crystal & case & functional & V/N [Å^3/atom] & measured \\
\hline
α-Sr$_{3}$P$_{2}$O$_{8}$ & -0.8% (0001) biaxial strain & PBE & 12.9 & unstrained Sr3P2O8 (R-3m): volume 12.69 Å³/atom (diffraction) \\